DFT results

formula; space group; functional; result; experiment
rhombohedral AgIO3; R3c, no. 161; HSE; calculated smallest direct gap 3.89 eV; AgIO3 (Pca21): band gap 3.4 eV (approximate value)
monoclinic BeGeN2; Cm, no. 8; HSE; "calculated smallest direct gap 4.66 eV; mass density 4.97 g cm⁻³; energy above the convex hull of competing phases 43 meV atom⁻¹"; BeGeN2 (Pmc21): band gap 4.9 eV (powder, diffuse reflectance)